DFT results

HfZrTiSiO8 [Imm2] / MACE-MPA-0 (machine-learned potential) / bulk modulus B 196 GPa
zinc-blende CdS / PBEsol+D3(BJ) / V/N 23.9 Å³ per atom [observed: volume 24.81 Å³/atom (diffraction)]
cubic antiperovskite Na3OCl, Se incorporated on the Cl sublattice (SeCl), substitution level 1/8 / PBE (remark: doubtful: it includes the strain energy of another functional's geometry) / substitution energy E_sub 2.41 eV
BaSrZr2O6 [Imm2] / PBE (remark: doubtful: it includes the strain energy of another functional's geometry) / formation energy -3.27 eV per atom
cinnabar-type HgSe / HSE06@PBE / computed direct band gap 1.662 eV [observed: HgSe (F-43m): band gap 0.0 eV (zero-gap material)]
Cd2In3GaS8 [C2] / r²SCAN / D_calc 4.208 g/cm³ / average nearest-neighbour interatomic distance 2.397 Å / cell length a 7.936 Å / lattice constant b 11.29 Å / c 7.888 Å / β angle of the conventional unit cell 90.06 °
(100) FeB-type HfSi surface [Pnma], 17.2 Å thick layer / PBE / average nearest-neighbour interatomic distance 2.574 Å / distance between the top and bottom atomic planes of the slab 15.60 Å / shortest interatomic distance d_min 2.439 Å
InAl2NP2 [P3m1], (11-20) surface, 3.7 Å film / PBE / computed band gap E_g 2.10 eV